crystal	space group	case	theory	remark	result	observed
orthorhombic boron phosphate (BPO4)	I222, no. 23	-	PBE+D3(BJ)	-	unit-cell parameter a 4.227 Å; lattice parameter b 4.537 Å; c-axis lattice parameter 7.316 Å; crystal density 2.504 g/cc; mean nearest-neighbour (NN) spacing 1.518 Å; shortest bond length from B to its first coordination sphere 1.508 Å	BPO4 (I-4): density = 2.81 g/cm³
orthorhombic W2MoO9	Cmmm, no. 65	-1% uniaxial strain along [100]	PBE	-	unit-cell parameter a 7.385 Å; lattice parameter b 12.92 Å; c-axis lattice parameter 3.831 Å; crystal density 5.521 g/cc; mean nearest-neighbour (NN) spacing 1.910 Å; shortest bond length from Mo to its first coordination sphere 1.910 Å	-
In3GaSe4	-	sheet	PBEsol	-	unit-cell parameter a 3.921 Å; lattice parameter b 6.806 Å; mean nearest-neighbour (NN) spacing 2.567 Å; geometric thickness (center to center of the outermost atoms) 5.331 Å	-
monoclinic In2NSb	Cm, no. 8	-	PBEsol	-	unit-cell parameter a 13.20 Å; lattice parameter b 3.938 Å; c-axis lattice parameter 7.240 Å; crystal density 6.550 g/cc; mean nearest-neighbour (NN) spacing 2.329 Å; cell angle beta (conventional cell) 99.95 degrees	-
rutile GeO2	P42/mnm	+0.8% biaxial strain in the (001) plane	PBE	-	unit-cell parameter a 4.522 Å; c-axis lattice parameter 2.894 Å; crystal density 5.871 g/cc; mean nearest-neighbour (NN) spacing 1.899 Å; shortest bond length from O to its first coordination sphere 1.899 Å; distance from oxygen to the furthest atom in its first coordination sphere 1.968 Å	unstrained GeO2 (argutite, P42/mnm): density = 6.28 g/cm³ (from X-ray cell); unstrained GeO2 (rutile, P42/mnm): a = 4.403, c = 2.866 Å
tetragonal SrCr2As2	I4/mmm, no. 139	+1.2% uniaxial strain along [001]	PBE	-	unit-cell parameter a 3.909 Å; c-axis lattice parameter 13.26 Å; crystal density 5.597 g/cc; mean nearest-neighbour (NN) spacing 2.650 Å; shortest bond length from Cr to its first coordination sphere 2.491 Å; distance from chromium to the furthest atom in its first coordination sphere 2.764 Å	unstrained SrCr2As2 (I4/mmm): a = 3.918, c = 13.05 Å
orthorhombic Sr2Ti2O3Se3	Cmmm, no. 65	at 6 GPa	PBE	-	unit-cell parameter a 7.503 Å; lattice parameter b 9.279 Å; c-axis lattice parameter 5.070 Å; crystal density 5.230 g/cc; mean nearest-neighbour (NN) spacing 2.327 Å; shortest bond length from O to its first coordination sphere 1.916 Å	-
rhombohedral SnSi6C7	R3m, no. 160	-	PBE	-	unit-cell parameter a 3.166 Å; c-axis lattice parameter 54.63 Å; crystal density 3.902 g/cc; mean nearest-neighbour (NN) spacing 1.906 Å	-
orthorhombic Sc2HfO5	Cmc21, no. 36	-1.2% uniaxial strain along [100]	PBEsol	-	unit-cell parameter a 3.884 Å; lattice parameter b 10.40 Å; c-axis lattice parameter 10.44 Å; crystal density 5.488 g/cc; mean nearest-neighbour (NN) spacing 2.024 Å; shortest bond length from O to its first coordination sphere 1.984 Å	-
orthorhombic NbSnS4	Cmmm, no. 65	-	PBEsol	-	unit-cell parameter a 8.324 Å; lattice parameter b 8.465 Å; c-axis lattice parameter 3.689 Å; crystal density 4.342 g/cc; mean nearest-neighbour (NN) spacing 2.455 Å	-
rhombohedral NiZnTi2O6	R3, no. 146	-	PBEsol	-	unit-cell parameter a 5.036 Å; c-axis lattice parameter 13.69 Å; crystal density 5.231 g/cc; mean nearest-neighbour (NN) spacing 1.903 Å	-
tetragonal lithium cadmium vanadate (LiCdVO4)	P4322, no. 95	-	PBE+U	-	unit-cell parameter a 6.221 Å; c-axis lattice parameter 8.656 Å	-
K2AuAlI6	P4/mmm	-	PBE	-	unit-cell parameter a 5.762 Å; c-axis lattice parameter 11.90 Å; crystal density 4.468 g/cc; mean nearest-neighbour (NN) spacing 3.048 Å; shortest bond length from Al to its first coordination sphere 2.719 Å; distance from aluminum to the furthest atom in its first coordination sphere 2.881 Å	-
SiSe2	P3121	+1% biaxial strain in the (0001) plane	PBEsol	-	unit-cell parameter a 6.028 Å; c-axis lattice parameter 7.179 Å; crystal density 4.102 g/cc; mean nearest-neighbour (NN) spacing 2.305 Å; shortest bond length from Se to its first coordination sphere 2.305 Å; distance from selenium to the furthest atom in its first coordination sphere 2.312 Å	unstrained SiSe2 (phase not stated): density = 3.665 g/cm³
orthorhombic Hf4CN2	Cmme, no. 67	at 5 GPa	r2SCAN	-	unit-cell parameter a 6.379 Å; lattice parameter b 9.078 Å; c-axis lattice parameter 6.378 Å; crystal density 13.56 g/cc; mean nearest-neighbour (NN) spacing 2.222 Å; shortest bond length from Hf to its first coordination sphere 2.176 Å	-
orthorhombic WTiV2Si4	Pmm2, no. 25	-2.25% biaxial strain in the (100) plane	PBEsol	-	unit-cell parameter a 3.114 Å; lattice parameter b 7.632 Å; c-axis lattice parameter 4.521 Å; crystal density 6.892 g/cc; mean nearest-neighbour (NN) spacing 2.501 Å; shortest bond length from V to its first coordination sphere 2.467 Å	-
hexagonal Ti3Co3Ge2Si	P-62m, no. 189	-1% biaxial strain in the (0001) plane	PBE	-	unit-cell parameter a 6.103 Å; c-axis lattice parameter 3.731 Å; crystal density 6.813 g/cc; mean nearest-neighbour (NN) spacing 2.447 Å; shortest bond length from Ti to its first coordination sphere 2.604 Å; distance from titanium to the furthest atom in its first coordination sphere 3.148 Å	-
orthorhombic Pb3HfZr2O9	Cmmm, no. 65	-	PBEsol	-	unit-cell parameter a 5.839 Å; lattice parameter b 17.64 Å; c-axis lattice parameter 4.114 Å; crystal density 8.828 g/cc; mean nearest-neighbour (NN) spacing 2.181 Å	-
trigonal ordered TiS1.5Se0.5	P3m1, no. 156	-1.6% biaxial strain in the (0001) plane	PBE+D3(BJ)	-	unit-cell parameter a 3.331 Å; c-axis lattice parameter 11.69 Å; crystal density 4.005 g/cc; mean nearest-neighbour (NN) spacing 2.419 Å; shortest bond length from S to its first coordination sphere 2.380 Å; distance from sulfur to the furthest atom in its first coordination sphere 2.408 Å	-
Au3CuSn4	P2/m	-	PBE	-	unit-cell parameter a 5.510 Å; lattice parameter b 4.361 Å; c-axis lattice parameter 7.570 Å; crystal density 10.31 g/cc; mean nearest-neighbour (NN) spacing 2.775 Å; cell angle beta (conventional cell) 90.36 degrees	-
orthorhombic SrPbTi2O6	Amm2, no. 38	-1% biaxial strain in the (001) plane	PBEsol	-	unit-cell parameter a 3.854 Å; lattice parameter b 7.699 Å; c-axis lattice parameter 8.179 Å; crystal density 6.658 g/cc; mean nearest-neighbour (NN) spacing 2.011 Å; shortest bond length from Pb to its first coordination sphere 2.484 Å	-
cubic CuAlCr4S8	F-43m, no. 216	-1% biaxial strain in the (111) plane	PBEsol	-	unit-cell parameter a 9.780 Å; crystal density 3.942 g/cc; mean nearest-neighbour (NN) spacing 2.280 Å; shortest bond length from Al to its first coordination sphere 2.262 Å; distance from aluminum to the furthest atom in its first coordination sphere 2.272 Å; out-of-plane strain ε_⊥ for the (111) orientation 0.841 %	unstrained CuAlCr4S8 (F-43m): a = 9.941 Å (300 K, synchrotron powder XRD)
HfZrCrN3	Imm2	at 6 GPa	PBEsol	doubtful	unit-cell parameter a 3.006 Å; lattice parameter b 3.523 Å; c-axis lattice parameter 11.83 Å; crystal density 9.647 g/cc; mean nearest-neighbour (NN) spacing 1.970 Å; shortest bond length from Cr to its first coordination sphere 1.761 Å	-
orthorhombic ordered Hf0.25Ti0.75Si	Pmmm, no. 47	+3% biaxial strain in the (001) plane	r2SCAN	-	unit-cell parameter a 3.813 Å; lattice parameter b 4.416 Å; c-axis lattice parameter 7.443 Å; crystal density 5.756 g/cc; mean nearest-neighbour (NN) spacing 2.647 Å; shortest bond length from Hf to its first coordination sphere 2.710 Å	-
orthorhombic Co2Pt3PdSi3	Amm2, no. 38	+1.5% uniaxial strain along [100]	PBEsol	-	unit-cell parameter a 3.534 Å; lattice parameter b 10.98 Å; c-axis lattice parameter 6.246 Å; crystal density 12.25 g/cc; mean nearest-neighbour (NN) spacing 2.372 Å; shortest bond length from Pd to its first coordination sphere 2.348 Å	-
tetragonal Ba3ZrTi2O9	P4mm, no. 99	-	PBEsol	-	unit-cell parameter a 4.053 Å; c-axis lattice parameter 12.14 Å; crystal density 6.188 g/cc; mean nearest-neighbour (NN) spacing 2.145 Å; shortest bond length from O to its first coordination sphere 1.870 Å; distance from oxygen to the furthest atom in its first coordination sphere 2.068 Å	-
orthorhombic KAuS	Cmcm, no. 63	-1.6% uniaxial strain along [001]	PBEsol	-	unit-cell parameter a 6.273 Å; lattice parameter b 7.920 Å; c-axis lattice parameter 6.453 Å; crystal density 5.555 g/cc; mean nearest-neighbour (NN) spacing 2.603 Å; shortest bond length from K to its first coordination sphere 3.197 Å	KAuS (Cmcm): a = 6.304, b = 7.85, c = 6.52 Å (diffraction, on the paper's own axes)
orthorhombic Cd3PBi	Cmme, no. 67	at 1 GPa	PBEsol	-	unit-cell parameter a 7.597 Å; lattice parameter b 10.58 Å; c-axis lattice parameter 6.295 Å; crystal density 7.579 g/cc; mean nearest-neighbour (NN) spacing 2.680 Å; shortest bond length from Bi to its first coordination sphere 2.998 Å	-
tetragonal Th2SbN2	I4/mmm, no. 139	at 2 GPa	r2SCAN	-	unit-cell parameter a 4.028 Å; c-axis lattice parameter 13.71 Å; crystal density 9.166 g/cc; mean nearest-neighbour (NN) spacing 2.588 Å; average Sb-site bond length (20 nearest neighbors) 3.852 Å	Th2SbN2 (I4/mmm) at ambient pressure: a = 4.049, c = 13.57 Å (X-ray diffraction); Th2SbN2 (U2N2Sb type, I4/mmm) at ambient pressure: density = 9.17 g/cm³ (X-ray density)
trigonal ordered In0.5Ga0.5S0.5Se0.5	P3m1, no. 156	-1.2% biaxial strain in the (0001) plane	PBE+D3(BJ)	-	unit-cell parameter a 3.775 Å; c-axis lattice parameter 32.37 Å; crystal density 4.915 g/cc; mean nearest-neighbour (NN) spacing 2.496 Å; shortest bond length from Se to its first coordination sphere 2.474 Å; distance from selenium to the furthest atom in its first coordination sphere 2.610 Å	-
rhombohedral Co3PdSi4	R3, no. 146	+1% uniaxial strain along [0001]	PBE	-	unit-cell parameter a 6.369 Å; c-axis lattice parameter 8.037 Å; crystal density 6.979 g/cc; mean nearest-neighbour (NN) spacing 2.349 Å; shortest bond length from Co to its first coordination sphere 2.335 Å; distance from cobalt to the furthest atom in its first coordination sphere 2.844 Å	-
MgCdZn2O4	P3m1	-1% uniaxial strain along [1-100]	PBEsol	-	unit-cell parameter a 3.291 Å; c-axis lattice parameter 21.74 Å; crystal density 5.360 g/cc; mean nearest-neighbour (NN) spacing 1.989 Å; shortest bond length from Mg to its first coordination sphere 1.958 Å; distance from magnesium to the furthest atom in its first coordination sphere 1.993 Å	-